Simulation summary

With HSE06, we obtain for rhombohedral Mg2SnHg2S5 [R3m, No. 160] (at 8 GPa) a calculated band gap of 0.00 eV.
With PBEsol, we obtain for In5C3As [P63mc] a calculated band gap of 0.00 eV.
Measurements on Li2GeO3 (Cmc21) find an optical gap of 6.0 eV. With r²SCAN, we obtain for Li2GeO3 [Cmc21] a calculated band gap of 4.39 eV.
With LDA, we obtain for orthorhombic Cd3HgS4 [Amm2, No. 38] (+0.75% biaxial strain in the (010) plane) a calculated band gap of 0.81 eV.
Calculations on monoclinic Pb3GeO8 [P2, No. 3] (-4.5% biaxial strain in the (001) plane) with HSE06 yield a calculated band gap of 0.71 eV.
With HSE06, we obtain for monoclinic Zn2CdMg4STe6 [Cm, No. 8] a calculated band gap of 2.22 eV.
With HSE06, we obtain for monoclinic TaAs2 [C2/m, No. 12] (+0.75% shear strain between [010] and [001]) a calculated band gap of 0.00 eV.
In the lab, GeSe2 (amorphous) shows an optical gap of 2.2 eV (optical absorption). Calculations on hexagonal GeSe2 [P63/mmc, No. 194] with LDA yield a calculated band gap of 0.00 eV.
Calculations on orthorhombic Sc4SiGeS2 [Cmmm, No. 65] with r²SCAN yield a calculated band gap of 0.00 eV.
With rSCAN, we obtain for orthorhombic AgPS [Pnma, No. 62] (at 2 GPa) a calculated band gap of 0.32 eV.
With HSE06, we obtain for hexagonal Rb2NaBi [P63/mmc, No. 194] a calculated band gap of 0.32 eV.
Calculations on SnGe4Si7 [Cm] with PBEsol yield a calculated band gap of 0.15 eV.